Simulation summary

[PET-OMat-S (machine-learned potential)] trigonal In2BAsSb2 in #156: elastic stiffness c44 = 19.94 GPa, Poisson's ratio (Voigt–Reuss–Hill average) = 0.304, empirical Vickers hardness estimate = 3.276 GPa, longitudinal sound velocity vl (polycrystalline) = 3.725 km/s, aggregate shear-wave velocity VS = 1.975 km/s, θD^el = 216.9 K
[PET-OMat-S (machine-learned potential)] orthorhombic HFeSe2 in #58 (remark: without LO-TO splitting): highest phonon wavenumber at q = 0 (without LO–TO splitting) = 962 cm-1
[r²SCAN] cubic NiO, at a pressure of 20 GPa (remark: doubtful): electronic density of states near the Fermi level (within about 0.2 eV) = 0.831 states/eV per atom, average Fermi velocity = 4.387 10⁵ m/s
[GGA-PBEsol] wurtzite GaAs in #186, +2% isotropic strain within the (10-10) plane (remark: without LO-TO splitting): highest phonon wavenumber at q = 0 (without LO–TO splitting) = 258 cm-1 [measured: GaAs (P63mc): highest zone-centre phonon = 267 cm⁻¹ (nanostructure, Raman scattering at room temperature)]
[B3LYP] cubic TiZrSrBaO6 in #216, +1% isotropic strain within the (001) plane: theoretical smallest direct gap = 4.150 eV
[GGA-PBE] YGa3N4 in Cmmm, on the lattice of YSc3N4: lowest optical phonon frequency at Γ (imaginary shown as negative) = -259.8 cm-1
[SevenNet-0 (machine-learned potential)] KLaCd2O4 in P4/mmm, +1% uniaxial strain along [100]: E_strain = 0.480 meV/atom, uniaxial tensile stress (negative in compression) = 0.910 GPa
[Stillinger-Weber (force field)] Mo2W2Se3STe4, nanosheet, +1.5% in-plane biaxial strain: E_strain = 5.395 meV/atom, mean in-plane stress (σxx + σyy)/2 (negative in compression) = 1.657 N/m